## B1 GaN
PET-OMAD-S (machine-learned potential) results
remark: without LO-TO splitting
highest Γ-point phonon frequency: 263 cm⁻¹
lab value: GaN (F-43m): highest zone-centre phonon = 552 cm⁻¹

## HfZrTi2Ge2Si6 [C2]
AM05 results
remark: doubtful: it includes the strain energy of another functional's geometry
formation energy: -0.61 eV per atom

## VRuO₄ [Cmmm]
CHGNet 0.3.0 (machine-learned potential) results
remark: doubtful: it relaxed to a cell whose proportions differ from the given one's by over 8%
average volume per atom: 10.7 Å³/atom

## LaAgTa2O7 [I-4m2], -3% uniaxial strain along [110], other dimensions held
optB88-vdW results
hole effective mass (harmonic mean over directions): 2.812 m_0

## Ga₅AlAs₅Bi [P3m1]
GFN1-xTB (tight binding) results
minimum optical phonon frequency ω_min at the Γ point (imaginary modes negative): 15.80 cm⁻¹

## L12 AuCu3 [Pm-3m], +1.6% biaxial strain in the (001) plane, other dimensions held
DFT-r2SCAN results
average distance from each atom to its closest neighbor: 2.664 Å
shortest bond length from Au to its first coordination sphere: 2.664 Å
longest Au–neighbour distance in the first coordination sphere: 2.685 Å

## GaSbTe₃ [Cc]
DFT-PBE results
remark: doubtful
hole effective mass (harmonic mean over directions): 0.900 m_0

## Mn₂AsBr [P3m1]
DFT (LDA) results
net magnetic moment μ: 0.00 μ_B/atom

## HfSi2 [Immm]
DFT-r2SCAN results
mean density of states in a window of roughly ±0.2 eV centred on EF: 0.485 states/eV per atom
⟨vF⟩: 6.482 10⁵ m/s
energy per atom referenced to the Fddd structure: 194.5 meV atom⁻¹

## NaFeAs [P4/nmm]
DFT-PBE results
mean density of states in a window of roughly ±0.2 eV centred on EF: 0.506 states/eV per atom

## sulvanite-type Cu₃TaSe₄
DFT-r2SCAN results
average volume per atom: 22.7 Å³/atom

## LaPbAlTiO₆ [F4̄3m]
LAK results
calculated smallest direct gap: 3.308 eV

## cubic perovskite PbTiO₃
mBJ results
calculated smallest direct gap: 2.259 eV

## ScInGa₂O₆ [P3̄m1]
GW (G0W0 from PBE) results
calculated band gap: 3.64 eV

## MgAgAs-type LuAuSn, +0.8% uniaxial deformation along [001]
DFT-PBE results
average volume per atom: 24.5 Å³/atom
lab value: unstrained LuAuSn (F-43m): volume = 23.58 Å³/atom (diffraction)

## TaSiC₂ [P3m1]
PET-OMat-S (machine-learned potential) results
remark: without LO-TO splitting
highest Γ-point phonon frequency: 790 cm⁻¹

## InGaAlAs₃ [Cm]
DFT (LDA) results
calculated smallest direct gap: 0.540 eV

## In₂PAs [R3m]
PBE+D3 results
average volume per atom: 27.8 Å³/atom

## W₃MoS₈ [P6̄m2], -1.5% (0001) biaxial strain
PBE0@PBE results
calculated band gap: 1.99 eV
lab value: Mo0.25W0.75S2 (alloy, P63/mmc): optical gap = 1.9 eV (1 layer, reflectance contrast at room temperature)

## LaScO3 [P3m1]
DFT-PBEsol results
hole effective mass (harmonic mean over directions): 2.012 m_0

## 14H-SiC [P3m1], -1.5% (101̄0) biaxial strain
DFT-PBEsol results
average volume per atom: 10.1 Å³/atom
lab value: unstrained SiC (P3m1): volume = 10.35 Å³/atom (diffraction)

## Sn₂ZrTiO₆ [P4mm]
DFT (LDA) results
average volume per atom: 12.9 Å³/atom

## LaEuP₂O₈ [I4̄m2], -2% (110) biaxial strain
DFT-PBEsol results
out-of-plane strain normal to (110): 3.042 %

## Cs₂TaNbO₆ [Fm3̄m]
WC results
average volume per atom: 13.7 Å³/atom